rhombohedral Ag4 As4 S1 Se7 (space group R3m) / SevenNet-l3i5 (machine-learned potential) (remark: without LO-TO splitting) / highest optical phonon frequency at Γ 241 cm^-1
tetragonal Ba2 O9 Ru3 Sr1 (space group P4/mmm) / MACE-MPA-0 (machine-learned potential) (remark: without LO-TO splitting) / highest optical phonon frequency at Γ 593 cm^-1
trigonal Hg1 S5 Te1 Zn5 (space group P3m1) / Stillinger-Weber (force field) (remark: without LO-TO splitting) / highest optical phonon frequency at Γ 463 cm^-1
Pt1 Se4 Sn1, freestanding sheet / PET-OMAD-S (machine-learned potential) (remark: without LO-TO splitting) / highest optical phonon frequency at Γ 232 cm^-1
orthorhombic ordered Sn₀.₂₅Si₀.₇₅ (space group Fmm2), +3% axial strain in the [001] direction / PBEsol (remark: without LO-TO splitting) / highest optical phonon frequency at Γ 470 cm^-1
WSi2 (space group P4/mmm), on the lattice of FeSi2 / PBEsol (remark: without LO-TO splitting) / highest optical phonon frequency at Γ 731 cm^-1 [measured: WSi2 (I4/mmm): highest zone-centre phonon = 450 cm⁻¹ (film, Raman scattering)]
tetragonal ordered InP₀.₅Sb₀.₅ (space group P4̄m2), in the unit cell of In₂AsSb / PET-MAD-S 1.6 (machine-learned potential) (remark: without LO-TO splitting) / highest optical phonon frequency at Γ 280 cm^-1
ilmenite-type ZnSnO₃, +3% biaxial strain in (0001), no Poisson relaxation / PBEsol (remark: without LO-TO splitting) / highest optical phonon frequency at Γ 556 cm^-1
wurtzite Si₀.₅Ge₀.₅, -1.5% axial strain in the [112̄0] direction / PBE (remark: without LO-TO splitting) / highest optical phonon frequency at Γ 402 cm^-1 [measured: Si0.5Ge0.5 (diamond-type random alloy, Fd-3m): highest zone-centre phonon = 490 cm⁻¹ (film, 300 K, Raman scattering)]
cubic Cl6 Cs2 Ti1 (space group Fm3̄m), under 1.5 GPa pressure / PBE (remark: without LO-TO splitting) / highest optical phonon frequency at Γ 320 cm^-1
RhAl3 (space group P4/mmm) / PBE (remark: without LO-TO splitting) / highest optical phonon frequency at Γ 305 cm^-1
hexagonal Ba1 Si2 (space group P6/mmm), under 0.5 GPa pressure / PBE (remark: without LO-TO splitting) / highest optical phonon frequency at Γ 396 cm^-1 [measured: Ba1 Si2 (orthorhombic, Pnma): highest zone-centre phonon = 486 cm⁻¹ (film, Raman microscopy)]
orthorhombic Hf1 Nb1 Si4 Ti2 (space group Pmmm) / MACE-MPA-0 (machine-learned potential) (remark: without LO-TO splitting) / highest optical phonon frequency at Γ 370 cm^-1
tetragonal Cu2 Li1 Na1 Se2 (space group P4mm), -1.5% axial strain in the [001] direction / MACE-MPA-0 (machine-learned potential) (remark: without LO-TO splitting) / highest optical phonon frequency at Γ 200 cm^-1
orthorhombic Ba1 O6 Sn1 Sr1 Zr1 (space group Pmmm) / PBEsol (remark: without LO-TO splitting) / highest optical phonon frequency at Γ 779 cm^-1
trigonal Ga1 S2 Tl1 (space group P3m1) / MACE-MPA-0+D3(BJ) (machine-learned potential) (remark: without LO-TO splitting) / highest optical phonon frequency at Γ 311 cm^-1
Ru2PtAgAl (space group I4mm) / SevenNet-l3i5 (machine-learned potential) (remark: without LO-TO splitting) / highest optical phonon frequency at Γ 332 cm^-1
trigonal As2 Co1 Ni1 (space group P3̄m1), -2.4% axial strain in the [112̄0] direction / PET-MAD-S 1.6 (machine-learned potential) (remark: without LO-TO splitting) / highest optical phonon frequency at Γ 305 cm^-1
cubic perovskite RbTaO₃ / PBE (remark: without LO-TO splitting) / highest optical phonon frequency at Γ 466 cm^-1
trigonal C1 N2 Ti3 (space group P3̄m1) / GFN1-xTB (tight binding) (remark: without LO-TO splitting) / highest optical phonon frequency at Γ 502 cm^-1
Ge1 Se2, freestanding sheet, both in-plane lattice constants changed by +1.6% / PBEsol (remark: without LO-TO splitting) / highest optical phonon frequency at Γ 280 cm^-1
cubic Sn1 Ti3 (space group Pm3̄m) / PBEsol (remark: without LO-TO splitting) / highest optical phonon frequency at Γ 240 cm^-1
VN (space group P63/mmc), -1% biaxial strain in the (0001) plane / PET-OMat-S (machine-learned potential) (remark: without LO-TO splitting) / highest optical phonon frequency at Γ 654 cm^-1
alpha-LiAlO₂, uniaxial [0001] strain of +1%, laterally clamped / rigid-ion Morse (force field) (remark: without LO-TO splitting) / highest optical phonon frequency at Γ 840 cm^-1